DFT results

| crystal | symmetry | case | theory | remark | result | experiment |
|---|---|---|---|---|---|---|
| Li2CuSn | F-43m | - | r²SCAN | - | width of the transparency window above the lowest plasmon 0.50 eV; photon-energy span of the hyperbolic band 0.00 eV; C* (CIE L*C*h) 58; CIE L* 67; a* (CIE 1976 L*a*b*) 53; color coordinate b* 22 | - |
| LiGaH4 | I-4 | - | r²SCAN | - | volume 14.1 Å³ per atom | - |
| ThNiAl | P-62m | - | r²SCAN | - | theoretical density 9.10 g cm⁻³; decomposition energy (negative if stable) -55 meV/atom; E_coh 5.33 eV atom⁻¹; Fermi-level density of states 0.37 per eV per atom | - |
| Be2SiS4 | I-42m | - | r²SCAN | - | net spin moment 0.00 μ_B/atom | - |
| Y3MgN | Pm-3m | - | r²SCAN | - | room-temperature resistivity 142.6 micro-ohm cm | - |
| ScAl2CON | R-3m | - | r²SCAN | - | net spin moment 0.00 μ_B/atom | - |
| Ti5ZnSb3 | P63/mcm | - | r²SCAN | - | theoretical density 6.99 g cm⁻³; decomposition energy (negative if stable) -46 meV/atom; E_coh 4.19 eV atom⁻¹; Fermi-level density of states 0.46 per eV per atom | - |
| K2AuAs | Cmcm | - | vdW-DF3-opt2 | - | theoretical density 5.04 g cm⁻³; decomposition energy (negative if stable) -58 meV/atom | - |
| CuIn4 | Im-3m | - | r²SCAN | - | volume 24.2 Å³ per atom | - |
| KSnSb | P3m1 | - | r²SCAN+rVV10 | - | theoretical density 4.30 g cm⁻³; decomposition energy (negative if stable) 13 meV/atom; E_coh 2.81 eV atom⁻¹ | - |
| CaSnTe2 | P4/mmm | - | r²SCAN+rVV10 | - | net spin moment 0.00 μ_B/atom | - |
| NbOCl2 | Pmn21 | gap: HSE06, wavelength: 589, thickness: 500 | r²SCAN with independent particles and HSE06's gap | - | abs. coeff. (589 nm) 1.24 per μm; theoretical maximum solar cell efficiency for a film 500 nm thick 12.9 %; electronic contribution to the relative permittivity at the independent-particle level 4.86 | - |
| K2ReNCl4 | P4mm | - | HSE | - | calculated direct band gap 2.22 eV | - |
| PbSn2GeS4 | Pmc21 | - | r²SCAN | - | E_form -0.47 eV atom⁻¹ | - |
| NaIrS2 | P-3m1 | - | r²SCAN+rVV10 | - | theoretical density 6.55 g cm⁻³; decomposition energy (negative if stable) -56 meV/atom; E_coh 4.58 eV atom⁻¹ | - |
| Ni3MnO4 | I4/mmm | - | r²SCAN+U | - | E_form -1.40 eV atom⁻¹ | - |
| Hf3BN | R-3m | - | PET-OMAD, Reuss's bound at 300 K (on a structure that the potential relaxed and DFT didn't) | - | Reuss bulk modulus at 300 K from a machine-learning interatomic potential 159 GPa | - |
| LiH2PO2 | C2/m | - | r²SCAN+D4 | - | E_form -1.49 eV atom⁻¹ | - |
| PbHgO2 | Pnma | - | r²SCAN+rVV10 | - | average electron effective mass 1.00 mₑ | - |
| WMo2Se4S2 | P3m1 | - | r²SCAN+D4 | - | electron effective mass for density of states calculations 1.14 mₑ; minimum energy separation to the next conduction band for states near the CBM 0.59 eV; minimum directional electron effective mass 0.29 mₑ; CB to CB+1 separation ΔE at the CBM k-point 0.66 eV; density of states effective mass of holes mdh 0.87 mₑ; smallest separation ΔE_min to the next band for near-edge hole states 0.11 eV | - |
| RbKCeTeO6 | R3 | - | r²SCAN+rVV10 | - | volume 17.3 Å³ per atom | - |
| SnBrF | Cmce | - | r²SCAN+rVV10 | without LO-TO splitting | ω_max(Γ) 404 cm⁻¹ | - |
| orthorhombic ZnSb | Pbca | - | r²SCAN+rVV10 | - | volume 24.1 Å³ per atom | volume 24.41 Å³/atom (diffraction) |
| BiRhTe | P213 | - | r²SCAN | - | volume 23.6 Å³ per atom | - |
| NbO2(OCN) | P21 | - | rev-vdW-DF2 | - | volume 15.0 Å³ per atom | - |
| BaYCuS3 | Cmcm | - | r²SCAN | - | theoretical density 4.61 g cm⁻³; decomposition energy (negative if stable) -72 meV/atom; E_coh 5.14 eV atom⁻¹ | - |
| NbFeCo2 | P4/mmm | - | GGA-PBE | - | E_form -0.12 eV atom⁻¹ | - |
| PbLaO2Br | Cmcm | - | HSE06, of the electrons alone, at long wavelengths | - | Δn 0.103; refractive index 2.120 | - |
| Cu3VSe4 | P-43m | - | r²SCAN | - | volume 21.7 Å³ per atom | - |
| Sr3MgGe2O8 | P21/c | - | r²SCAN | - | calculated band-gap energy 4.03 eV | - |
| Ra2ZnF6 | Fm-3m | - | HSE | - | calculated band-gap energy 7.39 eV | - |
| NaCdAs | Pnma | - | r²SCAN | - | E_form -0.51 eV atom⁻¹ | - |